## CoFe3V2O10 [P1]
r2SCAN+U results
volume: 11.3 Å³/atom

## CaGa2WTe6 [P1]
r2SCAN results
volume: 32.1 Å³/atom

## WSeF2 [P31m]
r2SCAN+U+rVV10 results
volume: 17.9 Å³/atom

## Hf2Mn4AuGa2C3 [Cmcm]
r2SCAN results
volume: 12.9 Å³/atom

## Ho2CrO2S4 [P2_1/c]
r2SCAN+rVV10 results
volume: 16.1 Å³/atom

## YScO2(O2) [P2/m]
r2SCAN results
volume: 11.7 Å³/atom

## Co7Zn [Fm-3m]
r2SCAN results
volume: 11.2 Å³/atom

## Hg3As4O12I2 [P-1]
r2SCAN+rVV10 results
volume: 16.4 Å³/atom

## V3O4 [I4/mmm]
r2SCAN results
volume: 9.8 Å³/atom

## rock-salt barium sulfide [Fm-3m]
r2SCAN results
volume: 33.2 Å³/atom
experiment: volume = 32.58 Å³/atom (diffraction)

## Ca2La2O5 [C2/m]
r2SCAN results
volume: 16.1 Å³/atom

## NiPd5P [P4/mmm]
r2SCAN results
volume: 14.6 Å³/atom